First-principles data

When CoGe₂ (Cmce) is calculated with DFT (PBEsol), the average volume per atom is 14.1 Å^3/atom. When hcp Os (under an applied pressure of 6 GPa) is calculated with DFT (PBEsol), the average volume per atom is 13.7 Å^3/atom. In experiments on Os (P63/mmc) at ambient pressure, the volume is 13.99 Å³/atom (diffraction).